{"formula": "GaInLa", "sg": "P6̄m2", "xc": "DFT-PBE", "calculated band gap [eV]": 0.00}
{"formula": "Mn2OSe", "sg": "R-3m", "case": "at 10 GPa", "xc": "DFT-PBEsol", "lattice constant a [Å]": 3.219, "lattice constant c [Å]": 16.33, "density [g/cm³]": 6.964, "mean distance to the nearest neighbour [Å]": 2.225, "shortest distance from O to its first shell of neighbours [Å]": 2.133, "longest distance from O to its first shell of neighbours [Å]": 2.133}
{"formula": "Bi₂PbTe₄", "case": "two-dimensional (2D) nanosheet", "xc": "DFT-PBEsol", "electron affinity [eV]": 4.43}
{"formula": "BN", "sg": "P6̄m2", "case": "+4.5% (0001) biaxial strain", "experiment": "BN (hexagonal (h-BN), P63/mmc): smallest direct gap = 6.45 eV (film, doped, 300 K, photocurrent excitation spectroscopy)", "xc": "GW (G₀W₀@PBE)", "calculated smallest direct gap [eV]": 5.607}
{"formula": "TiZrMg₂S₆", "sg": "R3", "xc": "GLLB-SC", "mean electron mass [electron masses]": 1.57}
{"formula": "cubic GaSb", "experiment": "highest zone-centre phonon = 226 cm⁻¹ (by Raman scattering, on a bulk sample)", "xc": "DFT-PBEsol", "remark": "without LO-TO splitting", "top optical phonon [cm⁻¹]": 222}
{"formula": "alpha-MoB₂", "sg": "P6/mmm", "xc": "WC", "density of states within about 0.2 eV of the Fermi level [states/eV per atom]": 0.492, "mean Fermi velocity [10⁵ m/s]": 6.453}
{"formula": "AuBr", "sg": "P42/ncm", "case": "-0.8% biaxial strain in the (001) plane", "xc": "PBE+D3(BJ)", "remark": "without LO-TO splitting", "top optical phonon [cm⁻¹]": 240}
{"formula": "Nb₂CaO₆", "sg": "P4₂/mnm", "case": "-2.4% (001) biaxial strain", "xc": "DFT-r2SCAN", "strain normal to the (001) plane [%]": 1.604}
{"formula": "Ni3Sb4O6F6", "sg": "I-43m", "xc": "PBE+U", "largest spin moment on one atom [μB]": 1.830}
{"formula": "ordered Hf₀.₂₅Zr₀.₇₅O₂", "sg": "P4̄m2", "case": "-0.8% (001) biaxial strain", "xc": "rev-vdW-DF2", "remark": "doubtful", "hole mass (harmonic mean over directions) [m_e]": 1.221}
{"formula": "TaGaSe₄", "sg": "Cmmm", "xc": "PET-OMat-S (machine-learned potential)", "volume [Å³ per atom]": 24.9}
{"formula": "InBAl₂Sb₄", "sg": "Pmm2", "xc": "PET-OMAD-S (machine-learned potential)", "energy of formation [eV per atom]": 0.11}
{"formula": "cubic perovskite SnCsBr₃", "case": "-1% (110) biaxial strain", "xc": "DFT-r2SCAN", "density [g/cm³]": 4.138, "mean distance to the nearest neighbour [Å]": 3.142, "shortest distance from Cs to its first shell of neighbours [Å]": 4.089, "longest distance from Cs to its first shell of neighbours [Å]": 4.169, "strain normal to the (110) plane [%]": 0.919}
{"formula": "ordered Sn₀.₀₆₂₅Ge₀.₀₆₂₅Si₀.₈₇₅", "sg": "P4̄2m", "case": "uniaxial strain ∥ [001]: +3%", "xc": "HSE06@PBE", "calculated band gap [eV]": 0.77}
{"formula": "orthorhombic perovskite YLaO₃", "experiment": "a = 5.89, b = 6.086, c = 8.511 Å (orthorhombic perovskite, Pbnm setting, on the paper's own axes)", "xc": "DFT-PBEsol", "density [g/cm³]": 6.132, "mean distance to the nearest neighbour [Å]": 2.261, "lattice constant a [Å]": 6.041, "lattice constant b [Å]": 8.468, "lattice constant c [Å]": 5.840, "mean distance from the Y site to its 6 nearest neighbours [Å]": 2.250}
{"formula": "BiAsSe₂Te", "sg": "R3m", "xc": "GLLB-SC", "remark": "doubtful", "mean electron mass [electron masses]": 0.14}
{"formula": "Li₃OCl", "sg": "Pm3̄m", "case": "+2.25% biaxial strain parallel to (111), zero out-of-plane strain", "xc": "DFT-PBEsol", "lowest optical phonon at the zone centre (negative if imaginary) [cm⁻¹]": 125.2, "mean electronic relative permittivity": 3.208}
{"formula": "PtZrSi₄", "sg": "Amm2", "xc": "DFT-PBEsol", "lattice constant a [Å]": 4.139, "lattice constant b [Å]": 3.554, "lattice constant c [Å]": 12.41, "density [g/cm³]": 7.252, "mean distance to the nearest neighbour [Å]": 2.616, "shortest distance from Zr to its first shell of neighbours [Å]": 2.779}
{"formula": "ordered Ga₀.₂₅Al₀.₇₅N", "sg": "Cc", "xc": "WC", "remark": "doubtful: it includes the strain energy of another functional's geometry", "energy of formation [eV per atom]": -1.42}
{"formula": "Zn₃SeTe₂", "sg": "I4/mmm", "xc": "PET-OMAD-S (machine-learned potential)", "bulk modulus [GPa]": 69}
{"formula": "CdPbS₂", "sg": "R3m", "xc": "DFT-PBE", "lattice constant a [Å]": 4.253, "lattice constant c [Å]": 46.86, "density [g/cm³]": 5.208, "mean distance to the nearest neighbour [Å]": 2.665, "shortest distance from Pb to its first shell of neighbours [Å]": 2.791, "longest distance from Pb to its first shell of neighbours [Å]": 3.092}
{"formula": "AlGa₂BN₄", "sg": "P3m1", "case": "at p = 8 GPa", "xc": "GW (G₀W₀@PBEsol)", "calculated band gap [eV]": 4.70}
{"formula": "RuFe", "sg": "P4/mmm", "case": "uniaxial strain ∥ [100]: +1%", "xc": "PBE+D2", "remark": "doubtful", "volume [Å³ per atom]": 11.7}